Computed values

MgSrNF [R3m] was studied in DFT-HSE06, where its formation enthalpy equals -1.73 eV atom⁻¹.
Within DFT (LDA), LaY5Cl6 [Cm] (remark: doubtful: it includes the strain energy of another functional's geometry) is found to have a formation enthalpy of -1.62 eV atom⁻¹.
SrAuPtSi$_2$ (strontium gold platinum silicide) [I$\bar{4}$m2] (on the lattice of SrAuCuSi2) was studied in DFT-r2SCAN, where its mean NN distance equals 2.636 Å and its average distance from the Pt site to its 4 nearest neighbors equals 2.508 Å.
zinc-blende InSb (+1% uniaxial strain along [110]) was studied in DFT-r2SCAN, where its volume equals 35.4 Å³/atom. In the lab, unstrained InSb (F-43m) shows a volume of 34.12 Å³/atom (diffraction).
Within MS0, intermetallic YCu$_4$Zn$_2$ [I4/mmm] (+2.25% biaxial strain in the (001) plane) is found to have a D(E) averaged from about 0.2 eV below to about 0.2 eV above E$_F$ of 0.451 states/eV per atom.
Within DFT-r2SCAN, ZnCo2In [P4/mmm] is found to have a frequency of the lowest Γ-point optical mode (negative values denote imaginary frequencies) of 91.29 cm⁻¹.
intermetallic VPd [Pmma] (+1.5% uniaxial strain along [100], other dimensions held) was studied in MEAM (force field), where its frequency of the lowest Γ-point optical mode (negative values denote imaginary frequencies) equals 106.4 cm⁻¹.
Within PET-MAD-S 1.6 (machine-learned potential), intermetallic Ti$_2$Au$_2$InGa$_3$ [Fmmm] is found to have a shear sound speed (polycrystalline) of 1.998 km s⁻¹ and a Debye temperature Θ$_D$ from the average sound velocity of 260.5 K.
Hf3ZrTi2Au3Cu3 [Cmm2] (-1.2% uniaxial strain along [001]) was studied in MGGAC, where its D(E) averaged from about 0.4 eV below to about 0.4 eV above E$_F$ equals 0.495 states/eV per atom.
Within PET-OMat-S (machine-learned potential), intermetallic RuZn$_2$Ga [P6$_3$/mmc] is found to have a G$_H$ of 33.12 GPa, a VRH Young's modulus of 90.24 GPa, an elastic modulus C$_{11}$ of 181.3 GPa, an elastic modulus C$_{12}$ of 117.0 GPa, an elastic modulus C$_{13}$ of 72.76 GPa and an elastic modulus C$_{33}$ of 130.1 GPa.
Within DFT-r2SCAN, CaF2-type CoSi$_2$ is found to have a bulk resistivity at room temperature of 8.9 μΩ-cm. Experiment gives it a resistivity of 15 μΩ cm (fluorite, 298 K, approximate).
Within r²SCAN+D3(BJ), CuC$_2$N$_3$ [Cmcm] (remark: doubtful) is found to have a formation enthalpy of 0.27 eV atom⁻¹.
PtCs2Cl2Br2 [Pmm2] was studied in DFT-r2SCAN (remark: without LO-TO splitting), where its top zone-centre optical mode equals 302 cm⁻¹.
fergusonite LuNbO$_4$ [C2/c] was studied in Hartree-Fock, where its calculated energy gap equals 13.82 eV.
TaSnSe$_2$ (tantalum tin selenide) [P$\bar{6}$m2] (-0.75% uniaxial strain along [1-100]) was studied in DFT-PBEsol, where its D(E) averaged from about 0.2 eV below to about 0.2 eV above E$_F$ equals 0.400 states/eV per atom, its mean Fermi velocity ⟨v$_F$⟩ equals 5.148 10⁵ m/s, its E$_{strained}$ − E$_{unstrained}$ equals 0.487 meV per atom and its tension-positive uniaxial stress equals -0.928 GPa.
Within DFT-r2SCAN, CuNb$_2$S$_5$O [P1] (+1.5% uniaxial strain along [010]) (remark: without LO-TO splitting) is found to have a top zone-centre optical mode of 666 cm⁻¹.